First-principles data

- ZnCd3O4 (P-43m), -0.5% biaxial strain in the (111) plane: DFT-LDA calculated VBM–CBM gap 0.0 eV [experiment: unstrained ZnCd3O4 (alloy, Fm-3m): optical gap = 2.8 eV]
- wurtzite GaP (P6₃mc): GW (G0W0@PBE) calculated VBM–CBM gap 2.1 eV [experiment: GaP (P63mc): band gap = 2.19 eV (nanostructure, film, 10 K, photoluminescence excitation)]